DFT results

Formula	Space group	expt.	Theory	Calculated bandgap energy [eV]
SrTiN2	P4/nmm	band gap = 1.63 eV (polycrystal, optical absorption edge)	DD-r2SCANH with spin-orbit coupling	2.07
ZnBe2N2	I4/mmm	-	HSE	3.02